ScAu$_2$ (I4/mmm, tetragonal) by r2SCAN => ΔH$_f$ -0.9 eV/atom; vs lab value: formation enthalpy = -250.2 kJ/mol (high-temperature direct synthesis calorimetry)
Y4HfN5 (I4/m), interstitial O by r2SCAN => binding energy of an extra oxygen atom to the host lattice 2.13 eV, partial atomic volume of a single added O atom 17.3 Å^3, change in total cell magnetisation on addition of one oxygen atom 0.00 μB
MgZrO$_3$ (magnesium zirconate) (R3c, rhombohedral) by a search for hops corrected in HSE06 (with a learned potential, which alone relaxed some or all structures) => HSE06 migration barrier of interstitial H along the lowest-energy path 0.727 eV
BaAlSiH (P3m1, trigonal) by HSE06 => computed band gap 1.2 eV
Mg2Si (Fm-3m) by r2SCAN+rVV10 => cell volume per atom 21 Å3/atom; vs lab value: volume = 21.34 Å³/atom (diffraction)
Y$_2$GaGe$_2$(110) surface (Immm, orthorhombic) by r2SCAN => vacuum work function 4.3 eV
ZrTiN$_2$ (R$\bar{3}$m, rhombohedral), single cobalt impurity atom by PBEsol => ΔH$_{sol}$(Co) 1.22 eV, solution enthalpy ΔH$_{sol}$ of Co at the solid solubility limit 1.22 eV, Co impurity relaxation volume Ω$_{rel}$ -4.5 Å^3
InAl$_3$Sb$_4$ (P$\bar{4}$3m, cubic), Cr$_{\mathrm{Al}}$ center by r2SCAN+rVV10, against HSE06's band edges => defect donor level below the conduction band edge 1.42 eV, E$_A$ − E$_V$ 0.73 eV, depth of the deepest CTL from the closest band edge 0.73 eV
NpPd$_7$ (Fm$\bar{3}$m, cubic) by r2SCAN => largest local moment 2.94 μB, magnetization 0.00 T, magnitude of the spin polarization at the Fermi level 0.00 %, ferromagnetic stabilization energy relative to the lowest competing magnetic order -77 meV per magnetic atom
PbSO$_3$ (lead sulfite) (Pnma, orthorhombic) by a fit to the RPA's screening (on r2SCAN's bands) => screening parameter μ 1.33 Å⁻¹
Ca$_2$SnGe$_2$(201) surface (P4/mbm, tetragonal) by r2SCAN => vacuum work function 3.6 eV
BiCu$_4$Al$_3$(SO$_4$)$_8$ (C2/m, monoclinic) by r2SCANh => ΔH$_f$ -1.6 eV/atom
In$_2$V$_2$O$_7$ (C2/m, monoclinic) by r2SCAN => largest local moment 0.76 μB, magnetization 0.00 T, ferromagnetic stabilization energy relative to the lowest competing magnetic order -1 meV per magnetic atom
Ta$_7$S$_{12}$ (Pnnm, orthorhombic) by a learned potential, on slabs that it relaxed and DFT didn't => mean surface energy γ of the equilibrium morphology (slabs relaxed by ML force field, not by DFT) 1.17 J/m^2, Wulff area fraction of the main facet family from slabs relaxed with a machine-learning potential but not with DFT 30 %, flatness of the equilibrium crystal shape from slabs relaxed with a machine-learning potential rather than DFT 1.37, equilibrium crystal shape (ECS) elongation from MLFF-relaxed slabs without DFT relaxation 1.04, equilibrium morphology sphericity (slabs optimised by ML potential, not by DFT) 0.94
Sc$_6$Rh$_7$Al$_{16}$(311) surface (Fm$\bar{3}$m, cubic) by r2SCAN+rVV10 => surface energy γ 2.0 J/m^2
TaW$_5$ (Cmmm, orthorhombic) by r2SCAN => total magnetic moment per atom 0.0 Bohr magnetons per atom